TiMg7 in #225 by EAM (force field) => B_0 47 GPa
K2NiF4-type PbBa2O4, under an applied pressure of 5 GPa by DFT (PBE) => min. optical phonon freq. at Γ (imag. as negative) 78.53 cm-1
TaMn2 in P63/mmc, +1.6% biaxial strain in the (0001) plane by CHGNet 0.3.0 (machine-learned potential) => min. optical phonon freq. at Γ (imag. as negative) 24.62 cm-1
ScIrSi3 in I4mm by MACE-MPA-0 (machine-learned potential) => B_0 136 GPa
anatase TiO2, (001)-plane biaxial strain: -1.5% by DFT (PBEsol) => unit cell dimension a 3.716 Å, unit-cell edge length c 9.788 Å, calculated density 3.925 g cm⁻³, average nearest-neighbor distance 1.911 Å, shortest O nearest-neighbour distance 1.911 Å, largest O–ligand distance in the first coordination shell 2.001 Å [expt.: unstrained TiO2 (I41/amd): a = 3.785, c = 9.494 Å (powder XRD); unstrained TiO2 (anatase, I41/amd): density 3.9 g/cm³]
CuPdCo in #164 by DFT (PBEsol) => calculated density 10.29 g cm⁻³, average nearest-neighbor distance 2.549 Å, unit cell dimension a 2.607 Å, unit-cell edge length c 12.55 Å, average of the 12 shortest interatomic distances from the Cu site 2.589 Å
TiVO4 in P-421m, +1.5% biaxial strain in the (001) plane by DFT (PBE) => net magnetization 0.17 μB per atom
monoclinic ZrO2 in #14, under an applied pressure of 16 GPa by HSE06@PBE => calculated min. direct gap 6.262 eV [expt.: ZrO2 (monoclinic, P21/c) at ambient pressure: smallest direct gap 5.3 eV (electron energy loss spectroscopy)]
PbPN3 in #38, cell parameters taken from MoPN3 by DFT (PBEsol) => average DOS within approximately ±0.2 eV of the Fermi level 0.053 states/eV per atom
PtW in #51, (100)-plane biaxial strain: -2% by EAM (force field) => strain energy per atom 12.61 meV atom⁻¹, mean in-plane stress σ_∥ (positive = tensile) -6.353 GPa
sulvanite-type Cu3TaS4 in P-43m by DFT (PBEsol) => formation energy -0.63 eV/atom
TiHf3CN3 in #99, (110)-plane biaxial strain: -1% by r2SCAN meta-GGA => average DOS within approximately ±0.2 eV of the Fermi level 0.303 states/eV per atom, strain energy per atom 4.835 meV atom⁻¹, mean in-plane stress σ_∥ (positive = tensile) -6.791 GPa
α-WC, under an applied pressure of 12 GPa by DFT (PBE) => average DOS within approximately ±0.2 eV of the Fermi level 0.141 states/eV per atom, unscreened plasma energy averaged over polarisation directions 3.262 eV, intraband plasma energy for polarisation parallel to the basal plane 3.286 eV, c-axis Drude plasma frequency 3.213 eV, ⟨ρλ⟩ (orientational average) 25.45 10⁻¹⁶ Ω m², product of resistivity and electron mean free path in the ab plane 24.20 10⁻¹⁶ Ω m²
MoO3 in #63 by GW (G0W0@PBE) => calculated min. direct gap 1.470 eV [expt.: MoO3 (orthorhombic alpha-MoO3, Pnma): smallest direct gap 3.2 eV (nanostructure, diffuse reflectance spectroscopy)]
Na2SiO3 in #36, (010)-plane biaxial strain: +1% by DFT (PBEsol) => unit cell dimension a 10.65 Å, length of lattice vector b 6.048 Å, unit-cell edge length c 4.868 Å, calculated density 2.585 g cm⁻³, average nearest-neighbor distance 1.854 Å, shortest O nearest-neighbour distance 1.613 Å [expt.: Na2SiO3 (Cmc21): a = 10.43, b = 6.02, c = 4.81 Å (diffraction, on the paper's own axes); unstrained Na2SiO3 (orthorhombic, Cmc21): density 2.61 g/cm³ (293 K)]
PtTiRb4F12 in #164 by DFT (PBE) (remark: doubtful: it includes the strain energy of another functional's geometry) => formation energy -2.68 eV/atom